Computed values

- HfZrO4 [R-3m]: TPSS average electron effective mass 0.89 m₀
- ordered W0.5Mo0.5S2, freestanding sheet, strained -1.5% along both in-plane axes: HSE06 hybrid DFT theoretical band-gap energy 2.40 eV
- TiTaSiGe [Pmmm], +2% biaxial strain in the (001) plane, other dimensions held: r2SCAN meta-GGA theoretical band-gap energy 0.00 eV
- TaNbV2O10 [No. 6]: r2SCAN meta-GGA static relative permittivity 40.8
- Zn2SnGeO6 [No. 146], (0001) in-plane biaxial strain of -3%: rigid-ion Morse (force field) ΔE vs. the undeformed cell 24.32 meV atom⁻¹, avg. in-plane stress (+ = tension) -13.18 GPa
- zinc-blende MgSe [F-43m], on the lattice of AgSe: PBE+D4 theoretical minimum direct energy gap 2.553 eV [observed: unstrained MgSe (zinc blende, F-43m): band gap = 4.05 eV (300 K)]
- NiAgIn [P3m1]: DFT (PBE) (remark: doubtful: it includes the strain energy of another functional's geometry) ΔHf 0.04 eV atom⁻¹
- PbFCl [P63/mmc], +1% uniaxial strain along [0001]: PET-MAD-S 1.6 (machine-learned potential) average volume per atom 21.4 A^3/atom [observed: unstrained PbFCl (P4/nmm): volume = 20.32 Å³/atom (diffraction)]
- beta-bismuth(I) iodide, (001) biaxial strain, ε∥ = +4.5%, ε⊥ = 0: revPBE+D3 hole effective mass (harmonic mean over directions) 0.746 m₀, ΔE vs. the undeformed cell 26.89 meV atom⁻¹, avg. in-plane stress (+ = tension) 1.977 GPa
- BaMgF2I2 [No. 8]: DFT (PBE) average electron effective mass 0.53 m₀
- PbSi2CGe2 [No. 156], (0001) in-plane biaxial strain of +1.6%: r2SCAN+rVV10 average volume per atom 19.2 A^3/atom
- PbSrHfTiO6 [No. 216]: DFT (PBE) average volume per atom 13.3 A^3/atom
- Hf2ZrMoN4 [No. 10]: r2SCAN+rVV10 electronic density of states near the Fermi level (within about 0.2 eV) 0.234 states/eV per atom
- Mn3FePt12 [P4/mmm]: DFT-LDA electronic density of states near the Fermi level (within about 0.4 eV) 0.903 states/eV per atom, near-EF spin polarization 13.61 %, largest on-site spin moment 3.565 μB
- Pt3TeSSe4 [No. 8], under 2 GPa pressure: r2SCAN+D3(BJ) electronic density of states near the Fermi level (within about 0.2 eV) 0.169 states/eV per atom
- GeSi4C [P3m1]: optB88-vdW average volume per atom 17.7 A^3/atom
- Hf2ZrTiO8 [Pmm2], at 1.5 GPa: DFT (PBEsol) longest O–neighbour distance in the first coordination sphere 2.582 Å, ΔV/V0 -0.836 %
- KLiSnN2 [No. 115], (100) in-plane biaxial strain of +1%: PBEsol+D3(BJ) average volume per atom 16.7 A^3/atom
- Cd3In2GeO8 [No. 8]: DFT (PBE) lattice parameter a 18.32 Å, b lattice parameter 3.401 Å, lattice parameter c 6.374 Å, mass per unit volume 6.460 g/cm3, average nearest-neighbor distance ⟨dNN⟩ 2.062 Å, cell angle beta (conventional cell) 96.53 °
- Mn3PtN [No. 115], (001) in-plane biaxial strain of -3.6%: rSCAN electronic density of states near the Fermi level (within about 0.4 eV) 0.443 states/eV per atom, largest on-site spin moment 3.208 μB
- Ruddlesden–Popper Sr4Ti3O10: HSE03 theoretical band-gap energy 3.04 eV [observed: Sr4Ti3O10 (I4/mmm): band gap = 3.39 eV (film, 49.3 nm, in the basal plane, ellipsometry and reflectivity)]
- ordered CaCl1.5Br0.5 [No. 156]: PBE+D3(BJ) lowest zone-center optical phonon frequency (negative if imaginary) 28.92 cm^-1, average high-frequency dielectric constant 2.907
- SnC [P63mc]: PET-OMat-S (machine-learned potential) average volume per atom 16.4 A^3/atom
- Hf3TiNb2N6 [C2/m], +3% uniaxial strain along [001]: DFT (PBEsol) electronic density of states near the Fermi level (within about 0.4 eV) 0.363 states/eV per atom